{"compound": "CAtN", "space_group": "R3m", "system": "on the lattice of CIN", "method": "r2SCAN+D3(BJ)+SOC", "hole effective mass mh* harmonically averaged over directions [m₀]": 0.683}
{"compound": "LaO2", "space_group": "I41/amd", "method": "SevenNet-l3i5 (machine-learned potential)", "E − E(C2/m) [meV atom⁻¹]": 419.1}
{"compound": "Y2GaAlN4", "space_group": "C2/m, No. 12", "system": "-1% uniaxial strain along [010]", "method": "hybrid DFT (HSE06)", "atomic volume [Å^3/atom]": 12}
{"compound": "Zr2MoAg", "space_group": "P4/mmm, No. 123", "method": "DFT (PBEsol)", "atomic volume [Å^3/atom]": 19}
{"compound": "LiZr3O6", "space_group": "Cm", "method": "hybrid DFT (HSE06)", "near-Fermi-level density of states (DOS, window half-width ≈ 0.2 eV) [states/eV per atom]": 0.149}
{"compound": "Ni3Sn-type Ti3In", "method": "SOGGA11", "near-Fermi-level density of states (DOS, window half-width ≈ 0.2 eV) [states/eV per atom]": 1.063}
{"compound": "Y6C2N", "space_group": "C2/m", "method": "SevenNet-l3i5 (machine-learned potential)", "remark": "without LO-TO splitting", "ω_max(Γ) [cm⁻¹]": 420}
{"compound": "Ce3FeSn", "space_group": "Pm-3m, No. 221", "method": "PBEsol+SOC", "net magnetic moment μ [μ_B/atom]": 0.2}
{"compound": "TlPS3", "space_group": "Immm", "method": "hybrid DFT (HSE06)", "E_onset (α = 10 μm⁻¹) [eV]": 4.098, "spectral reflectance at 589 nm [%]": 16.24, "refractive index n (λ = 589 nm)": 2.350, "extinction coefficient at 589 nm": 0.000, "refractive index n (λ = 193 nm)": 2.024, "extinction coefficient at 193 nm": 1.512}
{"compound": "Fe5WSi4", "space_group": "P4/mmm, No. 123", "method": "DFT (r2SCAN)", "cell length a [Å]": 2.717, "unit cell dimension c [Å]": 14.45, "D_calc [g/cc]": 8.960, "average distance from each atom to its closest neighbor [Å]": 2.360}
{"compound": "V3FeCo4", "space_group": "I4/mmm, No. 139", "system": "at 7.5 GPa", "method": "DFT (r2SCAN)", "remark": "doubtful", "near-Fermi-level density of states (DOS, window half-width ≈ 0.4 eV) [states/eV per atom]": 0.908, "largest local spin magnetic moment μ_spin [Bohr magnetons]": 2.291}
{"compound": "NbSeS", "space_group": "P-3m1, No. 164", "system": "P-3m1 order with 12% unlike pairs", "method": "HSE06+D3(BJ)", "remark": "doubtful: it includes the strain energy of another functional's geometry", "formation energy per atom [eV per atom]": -1.0}
{"compound": "rock-salt cobalt mononitride", "method": "DFT (PBEsol)", "near-Fermi-level density of states (DOS, window half-width ≈ 0.2 eV) [states/eV per atom]": 1.445, "average band velocity magnitude at EF [10⁵ m/s]": 2.013, "spin polarization P close to the Fermi level [%]": -37.37, "largest local spin magnetic moment μ_spin [Bohr magnetons]": 0.198, "energy difference ΔE with respect to the zincblende phase [meV atom⁻¹]": 356.8}
{"compound": "WGaCl6", "space_group": "F-43m, No. 216", "method": "r2SCAN+SOC", "formation energy per atom [eV per atom]": -0.9}
{"compound": "Cs2SiAsP", "space_group": "Ima2, No. 46", "method": "AM05", "hole effective mass mh* harmonically averaged over directions [m₀]": 0.741}
{"compound": "CaTiPb2O6", "space_group": "P4mm, No. 99", "system": "+1.5% biaxial strain in the (001) plane, other dimensions held", "method": "DFT (r2SCAN)", "average distance from each atom to its closest neighbor [Å]": 2.082, "shortest Ti–X distance (X in the first shell) [Å]": 1.731, "longest Ti bond length in the first coordination shell [Å]": 1.731}
{"compound": "C14H4Br6N4", "space_group": "P-1", "method": "HSE06+D3(BJ)", "calculated direct band gap [eV]": 3.059, "arithmetic mean of the Voigt and Reuss shear moduli [GPa]": 6.49, "Young's modulus (Voigt–Reuss–Hill average) [GPa]": 16.50, "Poisson's ratio (Voigt–Reuss–Hill average)": 0.271}
{"compound": "V2TeSe6", "space_group": "P-31m, No. 162", "method": "HSE12", "net magnetic moment μ [μ_B/atom]": 0.4}
{"compound": "Ta2NbW5", "space_group": "Cmmm, No. 65", "method": "DFT (r2SCAN)", "Debye temperature from elastic constants [K]": 323.7}
{"compound": "Y3Pt4As4", "space_group": "Immm, No. 71", "method": "hybrid DFT (HSE06)", "near-Fermi-level density of states (DOS, window half-width ≈ 0.4 eV) [states/eV per atom]": 0.261}
{"compound": "In4AlPAs4", "space_group": "Imm2", "method": "DFT (r2SCAN)", "cell length a [Å]": 4.217, "lattice constant b [Å]": 21.19, "unit cell dimension c [Å]": 5.965, "D_calc [g/cc]": 5.090, "average distance from each atom to its closest neighbor [Å]": 2.545}
{"compound": "zinc-blende manganese(II) telluride", "system": "+1.5% biaxial strain in the (111) plane", "experiment": "unstrained MnTe (P63/mmc): volume = 26.62 Å³/atom (diffraction)", "method": "DFT (LDA)", "atomic volume [Å^3/atom]": 28}
{"compound": "GeP4S7", "space_group": "P-3m1, No. 164", "method": "GLLB-SC", "effective mass of electrons [m₀]": 0.35}
{"compound": "Y2Zn2Pb", "space_group": "P4/mbm, No. 127", "method": "DFT (r2SCAN)", "D_calc [g/cc]": 7.385, "average distance from each atom to its closest neighbor [Å]": 2.789, "cell length a [Å]": 7.191, "unit cell dimension c [Å]": 4.486, "⟨dNN⟩ (Pb site, 4-fold coordination) [Å]": 2.862}
{"compound": "CdZn2O3", "space_group": "P3m1, No. 156", "system": "+1.5% biaxial strain in the (10-10) plane", "method": "revPBE0", "calculated band gap [eV]": 1.8}
{"compound": "In2AlGaSe6", "space_group": "R3m", "system": "+0.75% uniaxial strain along [11-20]", "method": "r2SCAN+D3(BJ)", "cell length a [Å]": 3.918, "unit cell dimension c [Å]": 57.26, "D_calc [g/cc]": 5.212, "average distance from each atom to its closest neighbor [Å]": 2.487, "shortest Ga–X distance (X in the first shell) [Å]": 2.341, "longest Ga bond length in the first coordination shell [Å]": 2.495}
{"compound": "Li2TeCl6", "space_group": "P-31c, No. 163", "method": "HSE06+D3(BJ)", "effective mass of electrons [m₀]": 1.41}
{"compound": "Fe3Rh5", "space_group": "P4/mmm, No. 123", "method": "DFT (LDA)", "net magnetic moment μ [μ_B/atom]": 0.8}
{"compound": "YVO3", "space_group": "Pm-3m, No. 221", "method": "SevenNet-l3i5 (machine-learned potential)", "arithmetic mean of the Voigt and Reuss shear moduli [GPa]": 16.72, "Young's modulus (Voigt–Reuss–Hill average) [GPa]": 48.47, "elastic stiffness constant C11 [GPa]": 166.8, "elastic stiffness constant C12 [GPa]": 154.6, "elastic stiffness constant C44 [GPa]": 31.98, "Poisson's ratio (Voigt–Reuss–Hill average)": 0.449}
{"compound": "WMo3S6Se2", "space_group": "Imm2, No. 44", "system": "at 2 GPa", "method": "rev-vdW-DF2", "atomic volume [Å^3/atom]": 18}
{"compound": "Sn2Sb2O7", "space_group": "C2/m, No. 12", "method": "DFT (LDA)", "formation energy per atom [eV per atom]": -1.5}
{"compound": "In3Ga2AlP6", "space_group": "Pm, No. 6", "system": "at 1.5 GPa", "method": "HSE06@PBE", "calculated direct band gap [eV]": 2.007}